{"formula": "Ge2O6Zr", "sg": "C2/c", "case": "Y replacing Zr (YZr), 1 in 4", "xc": "r2SCAN", "M_tot per cell [Bohr magnetons]": 1, "highest spin magnetic moment among all atomic sites [Bohr magnetons]": 0.256}
{"formula": "AsBe2P3Si2", "sg": "C2", "xc": "HISS", "computed widest gap in the density of states around EF [eV]": 1.984, "computed highest occupied to lowest unoccupied eigenvalue gap [eV]": 1.984}
{"formula": "BrCl2IMn2", "sg": "Cm", "case": "neutral Br-on-I antisite (BrI), 24-atom cell, from the pure elements", "xc": "r2SCAN+rVV10", "ΔEf [eV]": -0.69}
{"formula": "Ba2PtCu", "sg": "R3m", "case": "(11-20) surface, 6.7 Å film", "xc": "PET-MAD-S 1.6 (machine-learned potential)", "E_surf [J m⁻²]": 0.61}
{"formula": "CaMgLa2", "sg": "P4mm", "case": "(110) surface, 5.2 Å film", "xc": "r2SCAN", "near-Fermi-level density of states (DOS, window half-width ≈ 0.2 eV) [states/eV per atom]": 1.337}
{"formula": "AsBaCaCdP(100) surface", "sg": "Cmc21", "case": "6.5 Å film", "xc": "HSE06", "ionisation energy [eV]": 3.93}
{"formula": "GeLi4S8SiZn2", "sg": "C2", "xc": "r2SCAN", "conduction-band effective mass [m_e]": 0.95}
{"formula": "In2HgTe2", "sg": "P-1", "case": "Cd substituting for In (next to 2 Hg and 4 Te), 1 in 12", "xc": "LDA", "near-Fermi-level density of states (DOS, window half-width ≈ 0.4 eV) [states/eV per atom]": 0.346}
{"formula": "Co2V2O7", "sg": "C2/m", "xc": "MACE-MPA-0 (machine-learned potential)", "cell volume per atom [Å^3/atom]": 12.7, "observed": "Co2V2O7 (P21/c): volume = 11.71 Å³/atom (diffraction)"}
{"formula": "Sc8Se3S4", "sg": "C2/m", "case": "neutral Sc vacancy (next to 3 S and 2 Se), 30-atom cell, from the pure elements", "xc": "PBEsol", "ΔEf [eV]": 1.40}
{"formula": "ferroelectric rubidium dihydrogen phosphate", "sg": "Fdd2", "case": "N replacing O (NO) (next to 1 H and 1 P), 1 in 16", "xc": "PBEsol", "remark": "doubtful: the cell isn't fully relaxed", "substitutional energy [eV]": 4.82}
{"formula": "h-tungsten trioxide", "sg": "P6/mmm", "case": "Mn replacing W (MnW), 11.1% Mn", "xc": "SCAN+rVV10", "M_tot per cell [Bohr magnetons]": 5, "highest spin magnetic moment among all atomic sites [Bohr magnetons]": 2.537}